ErCr4Ga4Al4 intermetallic (space group I4/mmm, #139) by r2SCAN meta-GGA => V/N 15.9 Å³ per atom
rubidium zinc tin telluride (Rb2ZnSnTe4) (space group I-42m, #121) by r2SCAN+rVV10 => elongation of the equilibrium morphology 1.61, flatness of the equilibrium crystal shape 1, fraction of the Wulff shape covered by the predominant {hkl} family 41 %, average surface energy of the equilibrium crystal shape 0.35 J m⁻², nanoparticle formation energy (size 5 nm) -0.683 eV per atom, Wulff shape sphericity Ψ 0.93
lithium tin telluride (Li2SnTe3) (space group C2/m, #12) by r2SCAN+rVV10 => volumetric mass density 5.36 g/cm^3, energy relative to the most stable decomposition products 66 meV per atom, E_coh per atom 2.99 eV per atom
potassium nickel silicide (KNi2Si2) (space group I4/mmm, #139) by DFT (PBE) => total magnetic moment per atom 0.00 μ_B/atom
lanthanum nickel oxide (La2NiO4) (space group Immm, #71) by r2SCAN+U => ΔHf -2.96 eV per atom
titanium vanadium ruthenium germanide (TiV2Ru5Ge2) (space group R3m, #160) by r2SCAN meta-GGA (remark: the magnetic order is undecided) => total magnetic moment per atom 0.20 μ_B/atom
Zr3Si5-contacted silicon with 2/3 Al occupancy of plane 1 at a doping level of 3×10²⁰/cm³ by our DFT code (PBE) => work per unit area to separate the interface into two free surfaces 2.56 J m⁻², penetration of EF into the bands of the slab 0.00 eV, log10 of ρc for the n-type contact -9.16 Ω cm², log₁₀(p-type contact resistivity ρc) -8.83 Ω cm²
full-Heusler VRu2Ge by r2SCAN meta-GGA => ΔHf -0.42 eV per atom
MnPtBi intermetallic (space group F-43m, #216) by DFT (PBE) => largest atomic magnetic moment 4.01 Bohr magnetons, spontaneous magnetization 0.73 T, absolute value of the spin polarization at EF 27 %, energy of the lowest non-ferromagnetic order relative to the ferromagnetic state 107 meV per magnetic atom
Sr2MnO4 (space group I4/mmm) by r2SCAN+U => ΔHf -2.74 eV per atom
cation-first junction between InP and underlying GaIn3As4 held at −1.7% strain by our DFT code (PBE) (remark: positive if it keeps its carrier in the second material) => ΔEv 0.411 eV, conduction-band discontinuity ΔEC 0.487 eV
indium tin bromide (In3SnBr5) (space group P-1, #2), (001) surface by r2SCAN+rVV10 => γ_surf 0.16 J m⁻²
magnesium fluoride (MgF2) (space group Pnma, #62) by r2SCAN, with faces that a learned potential relaxed and DFT didn't => E_form of a 5 nm particle from MLFF-relaxed slabs not re-relaxed in DFT -3.711 eV per atom
LuPt intermetallic (space group Pm-3m, #221) by r2SCAN+rVV10 => total magnetic moment per atom 0.00 μ_B/atom
NaBaScB2O6 (space group R-3, #148) by r2SCAN meta-GGA => calculated Eg 4.62 eV
CuGaSe2 with Zn impurities at 10^19 cm⁻³, obtained under growth conditions of T = 800 °C, anion share 1 and Cu share 1 by our DFT code (r2SCAN) => acceptor level EA 0.0408 eV
rubidium vanadium oxide (Rb3VO4) (space group P2_1/m, #11) by r2SCAN meta-GGA => volumetric mass density 3.80 g/cm^3, energy relative to the most stable decomposition products 7 meV per atom, E_coh per atom 4.63 eV per atom
Sr3NiRh (space group R3m) by r2SCAN+rVV10 => ΔHf -0.12 eV per atom
CuAlSnSe4 (space group I-4) by r2SCAN+rVV10 => V/N 24.6 Å³ per atom
antiperovskite Ca3PN (space group Pnma, #62), N-site C by r2SCAN+rVV10, against HSE06's band edges => donor ionization energy 1.60 eV, energy of the defect's acceptor level (E_VBM = 0) 1.18 eV, distance of the deepest charge transition level from the closer band edge 0.89 eV
CaNi4Ge2 (space group P42/mnm) by r2SCAN meta-GGA => ΔHf -0.40 eV per atom
W8Si16H (space group Pmm2, #25), spin-restricted by r2SCAN meta-GGA => volumetric mass density 9.80 g/cm^3, E_coh per atom 5.86 eV per atom, DOS at the Fermi level 0.156 per eV per atom
HfO2: polar orthorhombic HfO2 with 3 Si and 1 H added, and 3 Hf removed, in charge state −1, structure bd13cf by r2SCAN meta-GGA => energy difference ΔE with respect to the starting configuration -2.24 eV
GaSb, doped with 10^20.3 cm⁻³ Be, grown at 600 °C with anion share 0.7 by VASP (PBEsol) => base-10 logarithm of the hole concentration per cm³ 20.30, supersaturation in energy terms -0.0492 eV
HfZr2 intermetallic (space group C2/m, #12), (110) surface by r2SCAN meta-GGA => γ_surf 2.00 J m⁻²
ThHfSi (space group I4/mmm) by r2SCAN meta-GGA (remark: the magnetic order is undecided) => total magnetic moment per atom 0.14 μ_B/atom
rubidium platinum hydride (Rb2PtH6) (space group Fm-3m, #225) by r2SCAN meta-GGA => ε_elec from r2SCAN 2.61
Ca4PtO6 (space group C2/m) by r2SCAN meta-GGA => energy relative to the most stable decomposition products 27 meV per atom
Ca2HfSe4 (space group Fd-3m) by r2SCAN meta-GGA => volumetric mass density 4.71 g/cm^3, E_coh per atom 4.78 eV per atom
B2 AlIr by DFT (PBE) => ΔHf -0.93 eV per atom; vs experiment: formation enthalpy = -185 kJ/mol (give or take 0.018, by direct synthesis calorimetry)
GdBrCl2 (space group Cmcm, #63) by r2SCAN+rVV10 => volumetric mass density 5.04 g/cm^3, energy relative to the most stable decomposition products 7 meV per atom, E_coh per atom 4.59 eV per atom
niobium rhenium oxide (NbReO6) (space group R3, #146) by r2SCAN+rVV10 => total magnetic moment per atom 0.00 μ_B/atom